DFT results

CoIrAl2 in P4/mmm was studied in DFT-PBEsol, where its density equals 10.25 g/cm3, its ⟨dNN⟩ equals 2.498 Å, its cell length a equals 2.921 Å, its unit-cell parameter c equals 5.795 Å and its mean Ir-site bond distance (CN = 12) equals 2.687 Å.
Ga3InO6 in Cm was studied in DFT-PBEsol (remark: doubtful), where its density equals 6.374 g/cm3, its ⟨dNN⟩ equals 1.918 Å, its cell length a equals 11.37 Å, its unit-cell edge length b equals 3.101 Å, its unit-cell parameter c equals 6.449 Å and its lattice parameter β (conventional cell) equals 105.8 deg.
Within DFT-PBE, Cr2WMoN4 in P3m1 (ordered P3m1 structure with 4% unlike-atom pairs) is found to have a density of 9.943 g/cm3, a ⟨dNN⟩ of 2.087 Å, a cell length a of 2.781 Å and a unit-cell parameter c of 21.93 Å.
Within DFT-PBE, VRe2Sn in Ama2 is found to have a density of 13.97 g/cm3, a ⟨dNN⟩ of 2.607 Å, a cell length a of 4.553 Å, a unit-cell edge length b of 9.959 Å, a unit-cell parameter c of 5.682 Å and a mean first-shell distance at the Re site of 2.794 Å.
Within DFT-PBEsol, MgHg4S5 in I-4m2 is found to have a density of 6.589 g/cm3, a ⟨dNN⟩ of 2.519 Å, a cell length a of 4.147 Å, a unit-cell parameter c of 28.92 Å and a mean S-site bond distance (CN = 4) of 2.529 Å.
Within DFT-PBE, Nb2MnFe in P4/mmm is found to have a density of 8.552 g/cm3, a ⟨dNN⟩ of 2.652 Å, a cell length a of 3.069 Å, a unit-cell parameter c of 6.115 Å and a mean Nb-site bond distance (CN = 8) of 2.654 Å.
Within DFT-PBE, AuMgPb8 in C222 is found to have a density of 10.12 g/cm3, a ⟨dNN⟩ of 3.014 Å, a cell length a of 7.151 Å, a unit-cell edge length b of 12.01 Å, a unit-cell parameter c of 7.178 Å and a mean Mg-site bond distance (CN = 8) of 3.141 Å.
Within DFT-r2SCAN, alpha-cristobalite SiO2 is found to have a density of 2.308 g/cm3, a ⟨dNN⟩ of 1.612 Å, a cell length a of 4.993 Å, a unit-cell parameter c of 6.937 Å and a minimum distance from Si to any other atom of 1.612 Å. When it is measured, the density is 2.26 g/cm³ (cristobalite, X-ray density, phase in fly ash sintered at 1200 C, X-ray diffraction) and a = 4.971, c = 6.918 Å (tetragonal).
CuInO2 in P4mm was studied in PBE+D3(BJ), where its density equals 7.191 g/cm3, its ⟨dNN⟩ equals 2.074 Å, its cell length a equals 3.959 Å, its unit-cell parameter c equals 3.099 Å and its mean In-site bond distance (CN = 4) equals 2.338 Å.
Within DFT-PBE, Rb2WCl6 in Fm-3m is found to have a density of 3.551 g/cm3, a ⟨dNN⟩ of 2.659 Å, a cell length a of 10.20 Å and a mean Rb-site bond distance (CN = 12) of 3.610 Å. Measurements on Rb2WCl6 (Fm-3m) find a = 9.957 Å (293 K, diffraction).
Within DFT-PBE, Hf3CN2 in Immm is found to have a density of 13.31 g/cm3, a ⟨dNN⟩ of 2.276 Å, a cell length a of 3.237 Å, a unit-cell edge length b of 4.564 Å, a unit-cell parameter c of 9.718 Å and a mean Hf-site bond distance (CN = 6) of 2.287 Å.
Pb4HfO6 in R-3c was studied in DFT-PBE, where its density equals 9.804 g/cm3, its ⟨dNN⟩ equals 2.281 Å, its cell length a equals 10.26 Å, its unit-cell parameter c equals 12.29 Å and its mean first-shell distance at the Pb site equals 2.770 Å.
Within DFT (LDA), AgLiTaNbO6 in R3 is found to have a density of 7.271 g/cm3, a ⟨dNN⟩ of 1.968 Å, a cell length a of 5.275 Å, a unit-cell parameter c of 13.78 Å and a mean Ag-site bond distance (CN = 6) of 2.474 Å.
AuCrO2 in C2/m was studied in DFT (LDA), where its density equals 10.48 g/cm3, its ⟨dNN⟩ equals 1.982 Å, its cell length a equals 4.898 Å, its unit-cell edge length b equals 2.937 Å, its unit-cell parameter c equals 6.372 Å and its lattice parameter β (conventional cell) equals 103.8 deg.
InVP2Br2 in Pm was studied in PBE+D3(BJ), where its density equals 5.088 g/cm3, its ⟨dNN⟩ equals 2.505 Å, its cell length a equals 5.464 Å, its unit-cell edge length b equals 3.513 Å, its unit-cell parameter c equals 6.595 Å and its lattice parameter β (conventional cell) equals 92.47 deg.
Within rVV10, hexagonal GeSb4Te7 in P-3m1 is found to have a density of 6.054 g/cm3, a ⟨dNN⟩ of 3.072 Å, a cell length a of 4.377 Å, a unit-cell parameter c of 24.02 Å and a mean Sb-site bond distance (CN = 6) of 3.151 Å. When it is measured, the density is 6.503 g/cm³ (trigonal, calculated from lattice parameters) and a = 4.21, c = 23.65 Å (hexagonal).
VOF3 in P41 was studied in PBE+D3(BJ), where its density equals 3.209 g/cm3, its ⟨dNN⟩ equals 1.729 Å, its cell length a equals 5.306 Å, its unit-cell parameter c equals 9.113 Å and its minimum distance from V to any other atom equals 1.567 Å. Measurements on VOF3 (phase not stated) find a density of 2.459 g/cm³ (293 K, pycnometry).
Zr3V2CN4 in R-3m was studied in DFT (LDA), where its density equals 7.107 g/cm3, its ⟨dNN⟩ equals 2.165 Å, its cell length a equals 3.096 Å, its unit-cell parameter c equals 37.46 Å and its mean Zr-site bond distance (CN = 6) equals 2.231 Å.
Within DFT-PBE, Li2Ga2SiGe3O12 in P1 is found to have a density of 4.341 g/cm3, a ⟨dNN⟩ of 1.774 Å, a cell length a of 5.514 Å, a unit-cell edge length b of 6.655 Å, a unit-cell parameter c of 6.667 Å and a mean Ga-site bond distance (CN = 6) of 2.025 Å.
zinc-blende GaBi in F-43m (-1.6% uniaxial strain along [001]) was studied in DFT-r2SCAN, where its density equals 7.254 g/cm3, its ⟨dNN⟩ equals 2.747 Å, its shortest Bi–neighbor distance in the first coordination shell equals 2.747 Å, its distance from bismuth to the furthest atom in its first coordination sphere equals 2.747 Å and its average Poisson strain equals 0.548 %.
EuReSbBi in I4/mmm was studied in DFT-PBEsol, where its density equals 11.55 g/cm3, its ⟨dNN⟩ equals 2.940 Å, its cell length a equals 4.284 Å, its unit-cell parameter c equals 20.95 Å and its mean Eu-site bond distance (CN = 12) equals 3.319 Å.
Within DFT-r2SCAN, Ca3In in Fm-3m (+1% biaxial strain in the (001) plane) is found to have a density of 2.969 g/cm3, a ⟨dNN⟩ of 3.495 Å, a shortest Ca–neighbor distance in the first coordination shell of 3.495 Å, a distance from calcium to the furthest atom in its first coordination sphere of 3.495 Å and a relative change in the (001) interplanar spacing of -1.179 %.
Within DFT-PBEsol, Pb2BiNbO6 in P4/mmm is found to have a density of 8.995 g/cm3, a ⟨dNN⟩ of 2.222 Å, a cell length a of 4.222 Å, a unit-cell parameter c of 8.413 Å and a mean Pb-site bond distance (CN = 12) of 2.983 Å.
Within DFT-PBE, B20 RuSi (ε_biax = +1.5% in the (110) plane) is found to have a density of 7.926 g/cm3, a ⟨dNN⟩ of 2.398 Å, a shortest Ru–neighbor distance in the first coordination shell of 2.387 Å, a distance from ruthenium to the furthest atom in its first coordination sphere of 2.940 Å and a relative change in the (110) interplanar spacing of -0.990 %. Measurements on unstrained RuSi (FeSi type, P213) find a density of 8.25 g/cm³.
Within DFT-PBE, FeCoSi4 in Imma is found to have a density of 4.861 g/cm3, a ⟨dNN⟩ of 2.325 Å, a cell length a of 7.599 Å, a unit-cell edge length b of 10.76 Å and a unit-cell parameter c of 7.595 Å.
Within r²SCAN+D3(BJ), InGa5Te6 in Cm is found to have a density of 5.436 g/cm3, a ⟨dNN⟩ of 2.574 Å, a cell length a of 7.122 Å, a unit-cell edge length b of 12.34 Å, a unit-cell parameter c of 8.868 Å and a lattice parameter β (conventional cell) of 105.5 deg.
Within DFT-PBEsol, SiGeO4 in Pmn21 is found to have a density of 5.281 g/cm3, a ⟨dNN⟩ of 1.814 Å, a cell length a of 2.785 Å, a unit-cell edge length b of 8.649 Å, a unit-cell parameter c of 4.301 Å and a mean Si-site bond distance (CN = 6) of 1.803 Å.
V6SnSb in Pm-3 (ε_biax = -1% in the (110) plane) was studied in DFT-PBE, where its density equals 7.559 g/cm3, its ⟨dNN⟩ equals 2.503 Å, its shortest V–neighbor distance in the first coordination shell equals 2.404 Å, its distance from vanadium to the furthest atom in its first coordination sphere equals 3.068 Å and its relative change in the (110) interplanar spacing equals 1.050 %.
Mg3HgS2Se2 in Pmm2 was studied in DFT-PBE, where its density equals 3.986 g/cm3, its ⟨dNN⟩ equals 2.523 Å, its cell length a equals 4.190 Å, its unit-cell edge length b equals 8.367 Å, its unit-cell parameter c equals 5.889 Å and its mean Mg-site bond distance (CN = 4) equals 2.532 Å.
ZnSnS2 in P4mm was studied in rev-vdW-DF2, where its density equals 4.481 g/cm3, its ⟨dNN⟩ equals 2.501 Å, its cell length a equals 4.806 Å, its unit-cell parameter c equals 15.93 Å and its mean S-site bond distance (CN = 4) equals 2.582 Å.
GaSbP2 in P-4m2 was studied in DFT-PBE, where its density equals 4.129 g/cm3, its ⟨dNN⟩ equals 2.485 Å, its cell length a equals 3.983 Å, its unit-cell parameter c equals 6.423 Å and its mean Sb-site bond distance (CN = 4) equals 2.728 Å.
Cs2PbGeCl6 in P4/mmm was studied in DFT-PBE, where its density equals 3.680 g/cm3, its ⟨dNN⟩ equals 2.937 Å, its cell length a equals 5.570 Å, its unit-cell parameter c equals 11.03 Å and its mean Cl-site bond distance (CN = 2) equals 2.776 Å.